When 3C-GeC is calculated with RPBE, the highest zone-center phonon frequency of the computed cell is 726.4 cm^-1 and the alloy formation energy referenced to the Fd-3m phases of carbon and germanium is 460.3 meV/atom.

We ran r²SCAN+rVV10 on Al2Ga2Te2SeS (P3m1) (remark: doubtful: it includes the strain energy of another functional's geometry) and found that its formation energy is -0.54 eV per atom.

When the WGeSi(110) surface (I4mm) (9.3 Å thick film) is calculated with GGA-PBE, the mean nearest-neighbor separation is 2.559 Å, the z_max − z_min of the slab's atomic positions is 7.400 Å and the smallest interatomic separation is 2.507 Å.

When stannite-type CuZn2GaS4 is calculated with GGA-PBEsol, the unit cell dimension a is 5.336 Å and the unit-cell edge length c is 10.62 Å. As measured, it has a = 5.363, c = 10.587 Å (299 K, diffraction).

We ran LDA on the RhNiAl2(110) surface (P4/mmm) (8.4 Å thick film) and found that its density of states within about 0.2 eV of the Fermi energy is 0.472 states/eV per atom.

We ran GGA-PBEsol on the L11 NiCu(10-10) surface (3.6 Å thick film) and found that its electron work function is 4.94 eV.

When the NiFe(11-20) surface (R-3m) (7.6 Å thick film) is calculated with PET-OMat-S (machine-learned potential), the surface energy γ is 2.34 J m⁻².

We ran r²SCAN on ZrTiGe2O8 (Immm) and found that its shear modulus (VRH average) is 121.3 GPa and its E_VRH is 309.9 GPa.

We ran GGA-PBEsol on N-site O (site 1 of 2) in Zr2NbCN2 (Imm2) (dopant: O, 10%) and found that its density of states within about 0.4 eV of the Fermi energy is 0.351 states/eV per atom.

We ran r²SCAN on Ti-site Sc (site 2 of 2) in orthorhombic La2Ti2O7 (Cmc21) (substitution level 1/8) and found that its unit cell dimension a is 3.937 Å, its lattice parameter b is 25.59 Å, its unit-cell edge length c is 5.573 Å, its mean dopant-site bond length (CN = 5) is 2.058 Å and its volume change per atom is 0.600 %.

We ran r²SCAN on the Ti4VCN4(001) surface (Immm) (7.4 Å thick film) (remark: doubtful: it includes the strain energy of another functional's geometry) and found that its surface energy γ is 3.11 J m⁻².

When the PtPdGe2(100) surface (Pmn21) (3.7 Å thick film) is calculated with r²SCAN, the density of states within about 0.2 eV of the Fermi energy is 0.366 states/eV per atom.

When CoPtNi (I4mm) is calculated with EAM (force field), the elastic stiffness coefficient c44 is 92.64 GPa, the Poisson's ratio (Voigt–Reuss–Hill average) is 0.366, the longitudinal sound velocity vl (polycrystalline) is 4.313 km/s, the S-wave velocity of the polycrystalline material is 1.980 km/s and the Debye temperature derived from elastic moduli is 289.9 K.

We ran PBEsol+D3(BJ) on a sheet of InSbSeTe2 (R3m) (1 layer) (remark: doubtful) and found that its CBM depth below vacuum is 4.44 eV.

When the Fe2Ni3Al5(010) surface (C2/m) (4.0 Å thick film) is calculated with GGA-PBEsol (remark: doubtful), the density of states within about 0.2 eV of the Fermi energy is 1.331 states/eV per atom.

We ran SCAN on an ultrathin sheet of 24H-CdI2 (4L) and found that its CBM depth below vacuum is 3.87 eV.

When SiGe (Pmc21) is calculated with HSE06@PBE, the theoretical maximum gap around the Fermi energy is 1.122 eV and the theoretical HOMO-LUMO gap is 1.122 eV. When Si0.5Ge0.5 (alloy, amorphous) is measured, the optical gap is 1.43 eV (film, hydrogenated a-Si,Ge:H, about 50 at.% Ge, magnetron sputtered, Tauc plot).

When an ultrathin sheet of HfNCl is calculated with r²SCAN, the ionization energy is 6.99 eV.

We ran GGA-PBEsol on the BC2N(110) surface (P2221) (12.8 Å thick film) and found that its surface energy γ is 3.41 J m⁻².

When Zn2SSe (R3m) is calculated with Stillinger-Weber (force field), the volume is 21.4 Å3/atom.

We ran optB88-vdW on Nb substituting for W (site 1 of 3) in W2Se3S (Cm) (25% Nb) and found that its theoretical maximum gap around the Fermi energy is 0.816 eV and its theoretical HOMO-LUMO gap is 0.000 eV.

When delafossite LaCuO2 (R-3m) is calculated with SevenNet-0 (machine-learned potential), the formation energy is -2.37 eV per atom.

We ran MACE-MPA-0 (machine-learned potential) on the Ga3AlP2As2(010) surface (Cm) (9.9 Å thick film) and found that its surface energy γ is 0.67 J m⁻².

When the TaWC2(010) surface (C2/m) (6.2 Å thick film) is calculated with PET-MAD-S 1.6 (machine-learned potential), the surface energy γ is 2.84 J m⁻².